Calculated properties

PbZnS2 [P4/mmm], on the lattice of PbZnSe2 by GGA-PBEsol -> average DOS within approximately ±0.2 eV of the Fermi level 0.212 states/eV per atom, ⟨v_F⟩ 6.679 10⁵ m/s
Rh2Ag [P-3m1] by RPA@PBEsol (remark: doubtful: it includes the strain energy of another functional's geometry) -> heat of formation 0.17 eV per atom
C6H8N2O2 [P2_1/c], external pressure of 4 GPa by r2SCAN+rVV10 -> m_h* (harmonic average over directions) 1.933 m₀
NiAs-type PtBi by r²SCAN -> Θ_D (elastic) 178.5 K [observed: Debye temperature 158 K (from the low-temperature heat capacity, on a single crystal)]
KCN [Cc], external pressure of 0.5 GPa by GGA-PBEsol -> median optical excitation energy 9.705 eV
GdCdGa [P6_3/mmc], constrained to the GdZnGa lattice by SCAN+rVV10 -> net magnetic moment μ 2.50 μ_B/atom
K2TaBiSe6 [R3] by GGA-PBEsol (remark: doubtful: the cells may differ in a second way, such as a distortion that only some of them made, so their differences needn't come from the stated change) -> V/N 28.7 Å³/atom
Ti2Co3Al [P4/mmm] by GGA-PBEsol -> net magnetic moment μ 0.30 μ_B/atom